First-principles data

| crystal | symmetry | system | theory | remark | result | experimental value |
|---|---|---|---|---|---|---|
| lithium bismuth zirconium selenide LiBiZr2Se6 | Pmm2 | - | DFT (PBEsol) | - | hole conductivity effective mass (directional harmonic mean) 0.645 mₑ | - |
| calcium titanium platinum oxide Ca2TiPtO6 | C2/m | - | DFT (PBE) | - | mean atomic volume 11.6 Å3/atom | - |
| AsCa4Co5P4 | Cmcm | - | DFT (PBE) | - | maximum local spin moment 0.000 Bohr magnetons | - |
| hafnium titanium oxide HfTi3O8 | Immm | +1.5% biaxial strain in the (001) plane | GLLB-SC | - | hole conductivity effective mass (directional harmonic mean) 2.921 mₑ | - |
| β-CoH2O2 | - | -0.5% biaxial strain in the (0001) plane | r2SCAN+rVV10 | - | a-axis lattice constant 3.104 Å; cell parameter along the c axis 4.532 Å; mass density 4.081 g/cc; mean nearest-neighbour distance 1.191 Å; d_min(O–first shell) 0.968 Å; distance from O to its farthest first-shell neighbor 0.968 Å | unstrained CoH2O2 (CdI2 type (C6), P-3m1): a = 3.2, c = 4.66 Å; unstrained CoH2O2 (β, C6 type, P-3m1): density 3.81 g/cm³ |
| lead zirconium hafnium oxide Pb3ZrHf2O9 | Amm2 | - | SevenNet-l3i5 (machine-learned potential) | - | mean atomic volume 14.8 Å3/atom | - |
| Cu2ZnSnO4 | P-3m1 | +2.25% biaxial strain in the (0001) plane | DFT (PBEsol) | - | strain perpendicular to the (0001) plane -1.534 % | - |
| LaPb2 | P6/mmm | - | DFT (PBE) | doubtful | mean magnitude of the group velocity on the Fermi surface 4.826 10⁵ m/s | - |
| corundum-type In2O3 | R-3c | - | PBE0@PBE | - | calculated minimum vertical band gap 3.114 eV | In2O3 (cubic, Ia-3): band gap 2.8 eV (direct) |
| PbSi2C3 | Imm2 | - | WC | - | hole conductivity effective mass (directional harmonic mean) 0.829 mₑ | - |
| Ta6Co16GeSi6 | Fm-3m | - | DFT (PBE) | - | mean atomic volume 12.1 Å3/atom | - |
| CuPt-ordered AsIn2P | - | - | DFT (PBE) | doubtful: the gap is so narrow that the bands may be crossed or inverted | calculated minimum vertical band gap 0.069 eV | - |
| hcp Tl | - | - | DFT (LDA) | - | out-of-plane (c-axis) ρλ product 8.514 10⁻¹⁶ Ω m² | - |
| Ge3PbSi2 | P3m1 | +2.25% biaxial strain in the (0001) plane | MACE-MPA-0 (machine-learned potential) | - | mean atomic volume 25.5 Å3/atom | - |
| strontium hafnium titanium oxide Sr2HfTiO6 | C2/m | - | MACE-MPA-0 (machine-learned potential) | - | incompressibility 164 GPa | - |
| CaPb2Zr3O9 | Amm2 | +1% uniaxial strain along [010] | MACE-MPA-0 (machine-learned potential) | - | ΔE vs. the undeformed cell 0.785 meV per atom; σ (uniaxial, tension positive) 1.668 GPa | - |
| europium aluminum silicide EuAl2Si2 | P-3m1 | - | DFT (PBEsol) | doubtful | density of states within about 0.2 eV of the Fermi energy 0.664 states/eV per atom; spin polarization ratio near the Fermi energy 75.35 % | - |
| SnSSe | - | sheet | DFT (PBEsol) | - | mean 2D Young's modulus 65.07 N/m | - |
| cadmium mercury zinc sulfide CdHgZn3S5 | R3m | -0.8% biaxial strain in the (0001) plane | DFT (r2SCAN) | - | strain perpendicular to the (0001) plane 0.554 % | - |
| argutite (GeO2) | - | at 7.5 GPa | DFT (LDA) | - | mean atomic volume 9.0 Å3/atom | GeO2 (P42/mnm) at ambient pressure: volume 9.26 Å³/atom (diffraction) |
| Mg6ZnSe7 | R-3m | - | SevenNet-0 (machine-learned potential) | - | c44 25.25 GPa; Poisson's ratio (Voigt–Reuss–Hill average) 0.322; polycrystalline longitudinal sound velocity 4.889 km s⁻¹; transverse acoustic velocity vT in polycrystalline form 2.504 km s⁻¹; elastic-constant Debye temperature TD 303.9 K | - |
| BaCaMgTeO6 | F-43m | - | PBE+D3(BJ) | - | calculated minimum vertical band gap 1.719 eV | - |
| indium gallium aluminum antimonide In2GaAlSb4 | P-4m2 | +2% uniaxial strain along [001] | DFT (PBEsol) | - | ΔE vs. the undeformed cell 1.763 meV per atom; σ (uniaxial, tension positive) 0.901 GPa | - |
| AgMg intermetallic | R-3m | - | DFT (PBE) | doubtful | mean magnitude of the group velocity on the Fermi surface 11.25 10⁵ m/s | - |
| barium tin ruthenium oxide Ba2SnRuO6 | P4/mmm | - | SevenNet-l3i5 (machine-learned potential) | without LO-TO splitting | top zone-centre optical mode 647 1/cm | - |
| Al3AsP2 | P3m1 | -0.75% uniaxial strain along [0001] | MS2 | - | calculated minimum vertical band gap 2.893 eV | - |
| gallium arsenide GaAs | - | -1.5% uniaxial strain along [111] | revPBE | - | mean atomic volume 24.3 Å3/atom | unstrained GaAs (F-43m): volume 22.59 Å³/atom (diffraction) |
| NaY2FeO6 | R-3 | - | DFT (PBEsol) | - | mean atomic volume 11.6 Å3/atom | - |
| barium strontium titanium oxide BaSrTi2O6 | P4/mmm | +0.75% biaxial strain in the (100) plane | rigid-ion Morse (force field) | - | ΔE vs. the undeformed cell 0.948 meV per atom; mean in-plane stress σ∥ (positive = tensile) 1.636 GPa | - |
| lanthanum yttrium aluminum oxide LaYAl2O6 | Fm-3m | - | rSCAN | - | hole conductivity effective mass (directional harmonic mean) 0.814 mₑ | - |
| indium gallium selenide InGaSe2 | I222 | +0.75% biaxial strain in the (001) plane | PET-OMAD-S (machine-learned potential) | - | mean atomic volume 24.6 Å3/atom | - |
| ZrSSe | P3m1 | -1.2% uniaxial strain along [11-20] | GW (G0W0 from PBE) | - | calculated minimum vertical band gap 1.817 eV | - |